Computed values

compound, symmetry, case, method, remark, result, measured
Li2 Nb1 O6 Os1, No. 146, "ε_biax = -2.4% in the (0001) plane, all other strains zero", GGA-PBEsol, -, mean density of states in a window of roughly ±0.2 eV centred on E_F 0.531 states/eV per atom; spin polarization near the Fermi level 28.50 %; highest spin magnetic moment among all atomic sites 0.702 μ_B, -
C3 Nb2 Ta1, No. 71, -, DFT-LDA, -, mean density of states in a window of roughly ±0.2 eV centred on E_F 0.325 states/eV per atom, -
Al1 Ba2 Se6 Ta1, No. 123, -, MS2, -, mean density of states in a window of roughly ±0.2 eV centred on E_F 0.183 states/eV per atom, -
Fe2 In1 Tm1, No. 225, -, GGA-PBEsol, -, mean density of states in a window of roughly ±0.2 eV centred on E_F 2.260 states/eV per atom; average v_F 1.491 10⁵ m/s; spin polarization near the Fermi level -73.92 %; isotropic shear modulus μ (Hill approximation) 36.44 GPa; aggregate Young's modulus Y (VRH) 96.30 GPa; elastic stiffness c11 123.4 GPa, -
ordered Hf0.5Ti0.5N, No. 12, using the HfZrN2 cell parameters, WC, -, mean density of states in a window of roughly ±0.2 eV centred on E_F 0.363 states/eV per atom, -
AlB2-type NbB2, P6/mmm, -, GGA-PBEsol, -, mean density of states in a window of roughly ±0.2 eV centred on E_F 0.333 states/eV per atom; average v_F 8.286 10⁵ m/s, -
WC-type niobium nitride, No. 187, at 3 GPa, GGA-PBEsol, -, mean density of states in a window of roughly ±0.2 eV centred on E_F 0.119 states/eV per atom; free-carrier plasma energy averaged over all directions 1.709 eV; (ρλ)_avg over directions 54.66 10⁻¹⁶ Ω m²; in-plane ρ_0 × λ (⊥ c) 49.01 10⁻¹⁶ Ω m²; ρλ product along [001] 71.04 10⁻¹⁶ Ω m², "NbN (Fm-3m): plasma energy = 10.6 eV (film, ellipsometry)"
C15 MgZn2, -, -, RPBE+D3, -, mean density of states in a window of roughly ±0.2 eV centred on E_F 0.233 states/eV per atom, -
tetragonal dimanganese antimonide, -, -, r²SCAN, not the ground state, mean density of states in a window of roughly ±0.2 eV centred on E_F 0.596 states/eV per atom; spin polarization near the Fermi level -39.90 %; highest spin magnetic moment among all atomic sites 3.957 μ_B, "ordered moment = 3.87 μB (Cu2Sb type, for Mn, Mn II site)"
Sn2VSe6, -, sheet, GGA-PBE, -, mean density of states in a window of roughly ±0.2 eV centred on E_F 0.489 states/eV per atom; spin polarization near the Fermi level 53.02 %; highest spin magnetic moment among all atomic sites 1.090 μ_B, -
Cu3 Mg2 O5, No. 119, -, TPSS, -, mean density of states in a window of roughly ±0.2 eV centred on E_F 0.691 states/eV per atom; spin polarization near the Fermi level -35.96 %; highest spin magnetic moment among all atomic sites 0.385 μ_B, -
HfRh3, Pm-3m, -2.4% biaxial strain in the (001) plane, AM05, -, mean density of states in a window of roughly ±0.2 eV centred on E_F 0.869 states/eV per atom; average v_F 4.440 10⁵ m/s; E_strained − E_unstrained 20.76 meV atom⁻¹; mean in-plane stress (negative in compression) -9.653 GPa, -
Ni1 Pt1 W2, No. 47, (001) in-plane biaxial strain of +0.5%, GGA-PBE, -, mean density of states in a window of roughly ±0.2 eV centred on E_F 0.822 states/eV per atom; average v_F 3.478 10⁵ m/s; E_strained − E_unstrained 1.333 meV atom⁻¹; mean in-plane stress (negative in compression) 2.816 GPa, -
Ta1 Ti1 W2, No. 47, using the TaW2Mo cell parameters, GGA-PBEsol, -, mean density of states in a window of roughly ±0.2 eV centred on E_F 1.230 states/eV per atom; average v_F 4.443 10⁵ m/s; free-carrier plasma energy averaged over all directions 7.520 eV; (ρλ)_avg over directions 4.972 10⁻¹⁶ Ω m², -
Ca1 O2 Rh1 S1, No. 123, -, GGA-PBE, -, mean density of states in a window of roughly ±0.2 eV centred on E_F 1.014 states/eV per atom, -
Ni1 Pt1 Si4 Ti2, No. 6, -, MS2, -, mean density of states in a window of roughly ±0.2 eV centred on E_F 0.394 states/eV per atom, -
S1 Se3 Sn1 Zr1, No. 6, -, PBE+D3(BJ), doubtful, mean density of states in a window of roughly ±0.2 eV centred on E_F 0.179 states/eV per atom, -
Ge2 Nb1 Ti1, No. 65, -, SCAN, -, mean density of states in a window of roughly ±0.2 eV centred on E_F 0.446 states/eV per atom; average v_F 4.678 10⁵ m/s, -
Ag1 Zn1, No. 123, -, GGA-PBE, -, mean density of states in a window of roughly ±0.2 eV centred on E_F 0.251 states/eV per atom; average v_F 14.33 10⁵ m/s, -
Hf1 N1 Ti1, No. 65, -, GGA-PBEsol, -, mean density of states in a window of roughly ±0.2 eV centred on E_F 0.459 states/eV per atom, -
Au4 Cl1 N1, No. 119, at 8 GPa, r²SCAN, -, mean density of states in a window of roughly ±0.2 eV centred on E_F 0.167 states/eV per atom, -
SrRuO3, Imma, -, PBE+rVV10L, -, mean density of states in a window of roughly ±0.2 eV centred on E_F 0.415 states/eV per atom; spin polarization near the Fermi level -37.72 %; highest spin magnetic moment among all atomic sites 1.320 μ_B, "SrRuO3 (perovskite, Pnma): ordered moment = 1.4 μB (for Ru, neutron diffraction)"
antiperovskite Cr3GaN, Pm-3m, -, TPSS, -, mean density of states in a window of roughly ±0.2 eV centred on E_F 1.010 states/eV per atom, -
HfRu2N3, P-3m1, -, GGA-PBEsol, -, mean density of states in a window of roughly ±0.2 eV centred on E_F 0.607 states/eV per atom, -